First-principles data

Q: What does r2SCAN meta-GGA give for hexagonal CaFe2Ga9 (space group P6/mmm, hexagonal)?
A: The rigidity modulus is 47.8 GPa, the modulus of elasticity is 120 GPa, the Poisson's ratio is 0.26, the ρ_calc is 6.42 g/cm^3, the inverse volume compressibility is 79.4 GPa and the Ranganathan–Ostoja-Starzewski anisotropy index is 0.26.

Q: What does r2SCAN meta-GGA give for CaBe2Ge2 (space group P4/nmm)?
A: The rigidity modulus is 58.0 GPa, the modulus of elasticity is 140 GPa, the Poisson's ratio is 0.21, the ρ_calc is 4.27 g/cm^3, the inverse volume compressibility is 79.8 GPa and the Ranganathan–Ostoja-Starzewski anisotropy index is 0.28.
Experiment gives it a density of 4.21 g/cm³ (CaBe2Ge2 type, X-ray diffraction).

Task: estimate the r2SCAN meta-GGA result for Ba3Pb2(BO3)3Cl (space group C2221).
Answer: rigidity modulus 24.3 GPa, modulus of elasticity 63.5 GPa, Poisson's ratio 0.31, ρ_calc 5.74 g/cm^3, inverse volume compressibility 54.0 GPa and Ranganathan–Ostoja-Starzewski anisotropy index 0.31

Q: What does r2SCAN+rVV10 give for orthorhombic C12H8CdN10S2 (space group Aea2, orthorhombic)?
A: The rigidity modulus is 7.7 GPa, the modulus of elasticity is 19.8 GPa, the Poisson's ratio is 0.28, the ρ_calc is 1.92 g/cm^3, the inverse volume compressibility is 13.8 GPa and the Ranganathan–Ostoja-Starzewski anisotropy index is 0.62.

Task: estimate the r2SCAN meta-GGA result for cubic MgAgSb (space group F-43m, cubic).
Answer: rigidity modulus 19.1 GPa, modulus of elasticity 51.2 GPa, Poisson's ratio 0.34, ρ_calc 5.71 g/cm^3, inverse volume compressibility 54.5 GPa and Ranganathan–Ostoja-Starzewski anisotropy index 0.47
Measurements on MgAgSb (I-4c2) find a Young's modulus of 55 GPa (polycrystal, nanostructure, indentation).

Q: What does r2SCAN meta-GGA give for tetragonal Pt5AlGe (space group P4/mmm, tetragonal)?
A: The rigidity modulus is 85.0 GPa, the modulus of elasticity is 226 GPa, the Poisson's ratio is 0.33, the ρ_calc is 16.4 g/cm^3, the inverse volume compressibility is 222 GPa and the Ranganathan–Ostoja-Starzewski anisotropy index is 0.38.

Task: estimate the r2SCAN meta-GGA result for cubic ScAuZnAl (space group F-43m, cubic).
Answer: rigidity modulus 37.3 GPa, modulus of elasticity 101 GPa, Poisson's ratio 0.35, ρ_calc 8.24 g/cm^3, inverse volume compressibility 114 GPa and Ranganathan–Ostoja-Starzewski anisotropy index 2.0

Task: estimate the r2SCAN+rVV10 result for YSc2Te (space group Cmcm).
Answer: rigidity modulus 42.3 GPa, modulus of elasticity 105 GPa, Poisson's ratio 0.24, ρ_calc 5.02 g/cm^3, inverse volume compressibility 67.9 GPa and Ranganathan–Ostoja-Starzewski anisotropy index 0.27

Task: estimate the r2SCAN+rVV10 result for C12H11NO3S2 (space group P21).
Answer: rigidity modulus 4.4 GPa, modulus of elasticity 11.4 GPa, Poisson's ratio 0.31, ρ_calc 1.47 g/cm^3, inverse volume compressibility 9.9 GPa and Ranganathan–Ostoja-Starzewski anisotropy index 1.1

Task: estimate the r2SCAN+U result for trigonal CeSiBO5 (space group P31, trigonal).
Answer: rigidity modulus 73.6 GPa, modulus of elasticity 191 GPa, Poisson's ratio 0.30, ρ_calc 4.73 g/cm^3, inverse volume compressibility 155 GPa and Ranganathan–Ostoja-Starzewski anisotropy index 0.04
Experimentally, it has a density of 4.61 g/cm³ (stillwellite).

Task: estimate the r2SCAN meta-GGA result for hexagonal Sr2Pd3In6 (space group P-62m, hexagonal).
Answer: rigidity modulus 21.9 GPa, modulus of elasticity 58.9 GPa, Poisson's ratio 0.34, ρ_calc 7.17 g/cm^3, inverse volume compressibility 61.5 GPa and Ranganathan–Ostoja-Starzewski anisotropy index 0.04

Q: What does r2SCAN meta-GGA give for V3Sb2S6 (space group P63/mcm)?
A: The rigidity modulus is 28.5 GPa, the modulus of elasticity is 72.7 GPa, the Poisson's ratio is 0.28, the ρ_calc is 4.40 g/cm^3, the inverse volume compressibility is 53.7 GPa and the Ranganathan–Ostoja-Starzewski anisotropy index is 3.9.

Q: What does r2SCAN meta-GGA give for Zr5Ru6Zn (space group Immm)?
A: The rigidity modulus is 86.4 GPa, the modulus of elasticity is 226 GPa, the Poisson's ratio is 0.31, the ρ_calc is 9.38 g/cm^3, the inverse volume compressibility is 193 GPa and the Ranganathan–Ostoja-Starzewski anisotropy index is 0.14.

Task: estimate the r2SCAN+U result for Cr2(SO4)3 (space group R-3).
Answer: rigidity modulus 45.4 GPa, modulus of elasticity 110 GPa, Poisson's ratio 0.21, ρ_calc 3.08 g/cm^3, inverse volume compressibility 63.6 GPa and Ranganathan–Ostoja-Starzewski anisotropy index 0.54
When Cr2(SO4)3 (R-3) is measured, the density is 3.012 g/cm³ (powder).

Task: estimate the r2SCAN+rVV10 result for monoclinic BaAsSe2 (space group C2, monoclinic).
Answer: rigidity modulus 10.7 GPa, modulus of elasticity 28.8 GPa, Poisson's ratio 0.35, ρ_calc 4.97 g/cm^3, inverse volume compressibility 31.6 GPa and Ranganathan–Ostoja-Starzewski anisotropy index 6.5

Task: estimate the r2SCAN meta-GGA result for cubic MgAg7 (space group Fm-3m, cubic).
Answer: rigidity modulus 26.9 GPa, modulus of elasticity 73.7 GPa, Poisson's ratio 0.37, ρ_calc 9.31 g/cm^3, inverse volume compressibility 95.4 GPa and Ranganathan–Ostoja-Starzewski anisotropy index 2.1

Q: What does r2SCAN meta-GGA give for tetragonal LiUN2 (space group I41/amd, tetragonal)?
A: The rigidity modulus is 68.9 GPa, the modulus of elasticity is 181 GPa, the Poisson's ratio is 0.31, the ρ_calc is 8.49 g/cm^3, the inverse volume compressibility is 161 GPa and the Ranganathan–Ostoja-Starzewski anisotropy index is 0.23.

Q: What does r2SCAN meta-GGA give for tetragonal Ca5Ga2Al (space group I4/mcm, tetragonal)?
A: The rigidity modulus is 20.0 GPa, the modulus of elasticity is 49.8 GPa, the Poisson's ratio is 0.25, the ρ_calc is 2.55 g/cm^3, the inverse volume compressibility is 32.5 GPa and the Ranganathan–Ostoja-Starzewski anisotropy index is 1.1.

Task: estimate the r2SCAN+rVV10 result for CaC2S2O6F6 (space group R-3).
Answer: rigidity modulus 6.3 GPa, modulus of elasticity 15.2 GPa, Poisson's ratio 0.21, ρ_calc 2.28 g/cm^3, inverse volume compressibility 7.1 GPa and Ranganathan–Ostoja-Starzewski anisotropy index 1.4

Task: estimate the r2SCAN+U result for double perovskite Sr2MnUO6.
Answer: rigidity modulus 49.7 GPa, modulus of elasticity 131 GPa, Poisson's ratio 0.32, ρ_calc 6.57 g/cm^3, inverse volume compressibility 119 GPa and Ranganathan–Ostoja-Starzewski anisotropy index 0.11
Experimentally, Sr2MnUO6 (P21/c) has a density of 6.6 g/cm³ (distorted perovskite, from lattice constant, X-ray).

Task: estimate the r2SCAN meta-GGA result for SrLa2Au (space group P4mm).
Answer: rigidity modulus 15.9 GPa, modulus of elasticity 39.6 GPa, Poisson's ratio 0.25, ρ_calc 6.60 g/cm^3, inverse volume compressibility 25.6 GPa and Ranganathan–Ostoja-Starzewski anisotropy index 0.22

Q: What does r2SCAN meta-GGA give for CaSc2SiN4 (space group Cmcm)?
A: The rigidity modulus is 117 GPa, the modulus of elasticity is 287 GPa, the Poisson's ratio is 0.23, the ρ_calc is 3.76 g/cm^3, the inverse volume compressibility is 174 GPa and the Ranganathan–Ostoja-Starzewski anisotropy index is 0.34.

Task: estimate the r2SCAN meta-GGA result for tetragonal BaMg2Au2 (space group I4/mmm, tetragonal).
Answer: rigidity modulus 18.7 GPa, modulus of elasticity 49.7 GPa, Poisson's ratio 0.33, ρ_calc 7.63 g/cm^3, inverse volume compressibility 48.3 GPa and Ranganathan–Ostoja-Starzewski anisotropy index 0.21

Task: estimate the r2SCAN+rVV10 result for cubic Sr2AgSb (space group Fm-3m, cubic).
Answer: rigidity modulus 25.4 GPa, modulus of elasticity 62.5 GPa, Poisson's ratio 0.23, ρ_calc 5.49 g/cm^3, inverse volume compressibility 38.3 GPa and Ranganathan–Ostoja-Starzewski anisotropy index 0.09

Q: What does r2SCAN meta-GGA give for SrCaMo2O8 (space group I-4m2)?
A: The rigidity modulus is 25.9 GPa, the modulus of elasticity is 69.3 GPa, the Poisson's ratio is 0.34, the ρ_calc is 3.91 g/cm^3, the inverse volume compressibility is 71.6 GPa and the Ranganathan–Ostoja-Starzewski anisotropy index is 3.6.

Q: What does r2SCAN meta-GGA give for hexagonal SrTl2 (space group P63/mmc, hexagonal)?
A: The rigidity modulus is 20.9 GPa, the modulus of elasticity is 52.0 GPa, the Poisson's ratio is 0.24, the ρ_calc is 8.72 g/cm^3, the inverse volume compressibility is 32.7 GPa and the Ranganathan–Ostoja-Starzewski anisotropy index is 0.52.

Q: What does r2SCAN meta-GGA give for tetragonal MnRh6Sn (space group P4/mmm, tetragonal)?
A: The rigidity modulus is 96.4 GPa, the modulus of elasticity is 253 GPa, the Poisson's ratio is 0.31, the ρ_calc is 11.4 g/cm^3, the inverse volume compressibility is 223 GPa and the Ranganathan–Ostoja-Starzewski anisotropy index is 0.67.

Task: estimate the r2SCAN+rVV10 result for monoclinic Ba5YSe6 (space group C2/m, monoclinic).
Answer: rigidity modulus 26.7 GPa, modulus of elasticity 67.0 GPa, Poisson's ratio 0.26, ρ_calc 5.19 g/cm^3, inverse volume compressibility 46.0 GPa and Ranganathan–Ostoja-Starzewski anisotropy index 1.2

Task: estimate the r2SCAN meta-GGA result for monoclinic Y6CS5 (space group C2/m, monoclinic).
Answer: rigidity modulus 63.5 GPa, modulus of elasticity 157 GPa, Poisson's ratio 0.23, ρ_calc 4.76 g/cm^3, inverse volume compressibility 97.8 GPa and Ranganathan–Ostoja-Starzewski anisotropy index 0.67

Task: estimate the r2SCAN+rVV10 result for hexagonal BaCuAs (space group P-6m2, hexagonal).
Answer: rigidity modulus 39.2 GPa, modulus of elasticity 96.6 GPa, Poisson's ratio 0.23, ρ_calc 6.21 g/cm^3, inverse volume compressibility 59.6 GPa and Ranganathan–Ostoja-Starzewski anisotropy index 0.13

Q: What does r2SCAN+rVV10 give for monoclinic Sr6Sb3P (space group P21/c, monoclinic)?
A: The rigidity modulus is 13.9 GPa, the modulus of elasticity is 36.3 GPa, the Poisson's ratio is 0.31, the ρ_calc is 3.97 g/cm^3, the inverse volume compressibility is 30.8 GPa and the Ranganathan–Ostoja-Starzewski anisotropy index is 0.57.

Q: What does r2SCAN meta-GGA give for cubic Ca4MgAg (space group F-43m, cubic)?
A: The rigidity modulus is 11.5 GPa, the modulus of elasticity is 30.1 GPa, the Poisson's ratio is 0.31, the ρ_calc is 2.41 g/cm^3, the inverse volume compressibility is 26.2 GPa and the Ranganathan–Ostoja-Starzewski anisotropy index is 0.03.